First-principles data

## CO2 (#180), at 3 GPa
DFT-LDA results
remark: doubtful
hole conductivity effective mass (directional harmonic mean): 1.592 mₑ

## MnFePt6 (#123), +0.8% biaxial strain in the (100) plane
PET-OMat-S (machine-learned potential) results
strain-induced change in total energy: 1.318 meV per atom
average of the two in-plane principal stresses (tension taken as positive): 1.708 GPa

## PbMgS2 (#160), at 3 GPa
rev-vdW-DF2 results
(V − V_0)/V_0: -6.422 %

## RuSi2 (#225), on the lattice of CoSi2
WC results
electronic DOS in a window of about ±0.2 eV centered on the Fermi energy: 0.589 states/eV per atom
mean Fermi speed: 6.588 10⁵ m/s

## CoCO3 (R-3c), +3% uniaxial strain along [0001], other dimensions held
CHGNet 0.3.0 (machine-learned potential) results
lowest optical-branch frequency at the BZ center (negative for an imaginary mode): 70.96 1/cm

## PbCaRuO4 (I4mm)
MACE-MPA-0 (machine-learned potential) results
lowest optical-branch frequency at the BZ center (negative for an imaginary mode): -62.13 1/cm

## GaS, ultrathin sheet, +0.5% uniaxial strain in its plane, at right angles to a shortest lattice vector
r2SCAN meta-GGA results
E_vac − E_CBM: 3.74 eV

## K2BrI (#123)
GGA-PBE results
arithmetic mean of the Voigt and Reuss shear moduli: 5.13 GPa
aggregate Young's modulus Y (VRH): 13.69 GPa
elastic constant C11: 35.23 GPa
elastic constant C12: 2.84 GPa
elastic constant C13: 3.32 GPa

## Y2OTe2 (P-6m2), +1% uniaxial strain along [0001]
GGA-PBE results
V/N: 28.2 Å^3/atom

## LiTl3Ga3Bi (#99)
WC results
remark: doubtful
electronic DOS in a window of about ±0.2 eV centered on the Fermi energy: 0.249 states/eV per atom

## GaAl5P6 (#156)
r2SCAN meta-GGA results
calculated energy band gap: 1.86 eV

## InAl3O6 (#146)
SevenNet-0 (machine-learned potential) results
arithmetic mean of the Voigt and Reuss shear moduli: 96.46 GPa
aggregate Young's modulus Y (VRH): 248.3 GPa
elastic constant C11: 362.7 GPa
elastic constant C12: 152.4 GPa
elastic constant C13: 104.9 GPa
elastic constant C33: 313.3 GPa

## Pb7S4Se3 (#166), R-3m order with 14% unlike pairs
GGA-PBEsol results
E − E(R-3m order, 29% unlike pairs): -0.008 meV per atom

## TiVSi (#160), at 6 GPa
rev-vdW-DF2 results
electronic DOS in a window of about ±0.4 eV centered on the Fermi energy: 0.917 states/eV per atom

## Sr2SbPO6 (Fm-3m)
GGA-PBE results
V/N: 12.7 Å^3/atom

## TiNbVN3 (#44), +3% uniaxial strain along [100]
r2SCAN+rVV10 results
remark: doubtful
strain-induced change in total energy: 7.459 meV per atom
σ_uniaxial (tensile > 0): 9.292 GPa

## Mn3Fe9Co4 (#47), -1.5% uniaxial strain along [001]
MEAM (force field) results
strain-induced change in total energy: 0.935 meV per atom
σ_uniaxial (tensile > 0): -1.721 GPa

## MgMnF4 (#65)
PET-OMat-S (machine-learned potential) results
lowest optical-branch frequency at the BZ center (negative for an imaginary mode): 30.92 1/cm

## 8H-ZnS (#186)
DFT-LDA results
hole conductivity effective mass (directional harmonic mean): 0.398 mₑ
lab value: ZnS (phase not stated): hole mass 0.59 m_e

## AuBi2Sb2 (#41)
GGA-PBEsol results
V/N: 27.5 Å^3/atom

## GeSe, ultrathin sheet
r2SCAN meta-GGA results
E_vac − E_CBM: 3.25 eV

## Sn2SeTe, ultrathin sheet, +1% biaxial strain in its plane
GGA-PBEsol results
remark: doubtful
CBM effective mass: 0.08 mₑ

## C14 ZrMn2 (#194)
LAK results
electronic DOS in a window of about ±0.4 eV centered on the Fermi energy: 0.881 states/eV per atom
spin polarization near the Fermi level: 4.23 %

## SnGeSi8C10 (R3m)
PET-MAD-S 1.6 (machine-learned potential) results
remark: without LO-TO splitting
highest-frequency Γ mode without LO–TO splitting: 925 1/cm

## CsLiZnF4 (#123), at 8 GPa
mBJ results
CBM effective mass: 0.72 mₑ

## NiSi (Pmmn)
GGA-PBE results
d_max from Si to its first coordination shell: 2.677 angstrom

## HfPtS4 (#10), +1.6% biaxial strain in the (001) plane
optB88-vdW results
remark: doubtful: the k-points may have missed a band edge, or a crossing of bands
CBM effective mass: 0.46 mₑ

## rock-salt ScS, +4.5% biaxial strain in the (111) plane, other dimensions held
GGA-PBE results
lowest optical-branch frequency at the BZ center (negative for an imaginary mode): 247.6 1/cm

## Co2PtAl (Pmmm)
GGA-PBEsol results
electronic DOS in a window of about ±0.2 eV centered on the Fermi energy: 1.172 states/eV per atom
mean Fermi speed: 2.308 10⁵ m/s
spin polarization near the Fermi level: -62.98 %
maximum local spin moment: 1.144 μ_B

## TaN (#194), on the lattice of ZrN
r2SCAN meta-GGA results
remark: doubtful
mean Fermi speed: 4.860 10⁵ m/s

## CsCl-type RbI
r2SCAN meta-GGA results
remark: without LO-TO splitting
highest-frequency Γ mode without LO–TO splitting: 64 1/cm
lab value: RbI (Fm-3m): highest zone-centre phonon 76 cm⁻¹ (film, far-infrared transmission)

## In7AlAs8 (#25), +1.5% biaxial strain in the (001) plane
PET-OMAD-S (machine-learned potential) results
V/N: 27.9 Å^3/atom